First-principles data

## InGa3TeSe3 [Cm], two-dimensional crystal, 1 layer
SCAN+rVV10 results
remark: doubtful
ionisation energy: 5.51 eV

## Y2CoNiB2N2 [P-4m2], Cd incorporated on the Co sublattice, 1 in 4
r2SCAN meta-GGA results
energy of substitution: 2.49 eV

## gallium tin telluride GaSnTe [R-3m], two-dimensional crystal, 1 layer
vdW-DF3-opt1 results
workfunction: 4.44 eV

## Zr2TiZn3 [P4/mmm]
HSE06 hybrid DFT results
theoretical band gap: 0.00 eV

## indium gallium arsenide InGa2As3 [Pmm2], neutral Ga vacancy (site 2 of 3), 24-atom cell, from the pure elements
DFT-LDA results
remark: doubtful: it includes the strain energy of another functional's geometry
defect formation enthalpy ΔH_f: 3.24 eV

## V4CrMn3 [P4/mmm], W substituting for Cr, 1 in 4
SevenNet-l3i5 (machine-learned potential) results
energy of substitution: 0.57 eV

## Na4SeS3 [P3m1]
DFT (PBEsol) results
modulus of rigidity (Hill average): 14.72 GPa
Young's modulus (Voigt–Reuss–Hill average): 37.33 GPa
highest phonon frequency at q = 0 for the cell used in the calculation: 433.2 cm-1
energy relative to the composition-weighted average of NaSe and NaS in their P63/mmc forms: 6.770 meV per atom
Poisson's ratio (Voigt–Reuss–Hill average): 0.268
polycrystalline P-wave velocity: 4.323 km/s

## Ir-Rh-Pt compound IrRh2Pt [R-3m], (11-20) facet, 5.4 Å film
r2SCAN meta-GGA results
workfunction: 5.01 eV

## Mg-Ir-Pd-In compound Mg3Ir2PdIn3 [P-62m]
DFT (PBEsol) results
density of states within about 0.2 eV of the Fermi energy: 0.376 states/eV per atom
modulus of rigidity (Hill average): 44.77 GPa
Young's modulus (Voigt–Reuss–Hill average): 118.4 GPa
single-crystal elastic constant C11: 196.3 GPa
single-crystal elastic constant C12: 104.8 GPa
single-crystal elastic constant C13: 73.38 GPa

## Mn [Cmcm]
DFT (PBEsol) results
cell volume per atom: 10.4 Å³/atom
expt.: Mn (I-43m): volume 12.20 Å³/atom (diffraction)

## tantalum niobium molybdenum sulfide TaNb2MoS8 [Pmm2], neutral Nb vacancy (site 1 of 2), 24-atom cell, from the pure elements
rVV10 results
defect formation enthalpy ΔH_f: 5.21 eV

## scandium gallium aluminum nitride Sc4GaAlN2 [P-6m2], (11-20) facet, 8.0 Å film
HISS results
remark: doubtful: it includes the strain energy of another functional's geometry
surface energy per unit area: 1.62 J/m²